Simulation summary

formula & space group & system & observed & method & remark & result \\
\hline
fcc nickel & - & ferromagnetically ordered & Ni (Fm-3m): saturation moment per atom = 0.6 μB (bulk value) & LDA & - & total magnetic moment per atom 0.57 μB per atom \\
KAg2PS4 & I-42m & +1% biaxial strain in the (100) plane & unstrained KAg2PS4 (I-42m): volume = 22.56 Å³/atom (diffraction) & PBEsol & - & cell volume per atom 22.1 Å3/atom \\
MnPdPt2Ni4 & Pmm2 & - & - & PBE & - & theoretical density 12.50 g/cc; average nearest-neighbor distance 2.600 Å; unit-cell parameter a 3.718 Å; cell parameter along the b axis 3.735 Å; unit cell dimension c 7.524 Å; ⟨d⟩ from the Pd site to its 12 NNs 2.636 Å \\
nickel palladium antimonide (Ni3Pd3Sb2) & I-4m2, tetragonal & - & - & MACE-MPA-0 (machine-learned potential) & - & VRH shear modulus G 43.18 GPa; aggregate Young's modulus Y (VRH) 117.6 GPa; C11 189.6 GPa; C12 111.8 GPa; C13 122.3 GPa; C33 179.0 GPa \\
PbGeCO6 & P2, monoclinic & pressure: 7.5 GPa & - & HSE06 & - & calculated direct gap Eg,dir 2.369 eV \\
Al4S3Se3 & P2/m & +0.75% uniaxial strain along [100] & - & PBE+D3(BJ) & - & electron effective mass m* 0.29 m0 \\
MgCoO2 & R3m & - & - & rigid-ion Morse (force field) & not the ground state & B0 120 GPa \\
hafnium titanium niobium nitride (HfTiNbN3) & Imm2, orthorhombic & - & - & r²SCAN & doubtful: it includes the strain energy of another functional's geometry & heat of formation -1.72 eV per atom \\